DFT results

hybrid DFT (HSE06) run on potassium mercury indium oxide (KHgInO₃) [#2] finished: computed band gap = 2.98 eV
hybrid DFT (HSE06) run on alpha-ruthenium tetraphosphide finished: computed band gap = 1.49 eV; vs observed: band gap 0.38 eV (r, CdP4 type, powder, 300 to 500 K, thermal gap, twice the resistivity activation energy, resistivity vs temperature)
DFT (r2SCAN) run on Cs-Mg-Sn compound Cs₂MgSn [#152] finished: computed band gap = 0.66 eV
DFT (PBE) run on UNTe [#129] finished: computed band gap = 0.00 eV
hybrid DFT (HSE06) run on MgPoO₃ [#173] finished: computed band gap = 4.79 eV
r2SCANh run on LaBS₃ [#4] finished: computed band gap = 3.01 eV; vs observed: LaBS3 (Pna21): band gap 3.18 eV
r2SCAN+rVV10 run on HgO [Pccn] finished: computed band gap = 1.52 eV; vs observed: HgO (Pnma): band gap 2.2 eV (at an unstated temperature)
hybrid DFT (HSE06) run on Pm4Lu2O9 [C2/m] (remark: 4f levels left out) finished: computed band gap = 5.08 eV
DFT (r2SCAN) run on KPO₃ (potassium metaphosphate) [#14] finished: computed band gap = 6.20 eV
DFT (r2SCAN) run on URhPtGaSi [P4/nmm] finished: computed band gap = 0.00 eV
DFT (PBE) run on Cs-Ca-Sn compound Cs₂CaSn₄ [#63] finished: computed band gap = 1.02 eV
hybrid DFT (HSE06) run on sodium beryllium tin sulfide (Na₂BeSnS₄) [#121] finished: computed band gap = 3.26 eV
hybrid DFT (HSE06) run on beryllium zirconium nitride (BeZrN₂) [#63] finished: computed band gap = 0.00 eV
HSE06 with spin-orbit coupling run on Tl3TaS4 [I-43m] finished: computed band gap = 2.74 eV; vs observed: band gap 2.6 eV
DFT (PBE) run on HfO₂ (hafnia) [#60] finished: computed band gap = 4.61 eV; vs observed: HfO2 (phase not stated): band gap 5.78 eV
DFT (r2SCAN) run on Ba(BF4)2 [C2/m] finished: computed band gap = 9.15 eV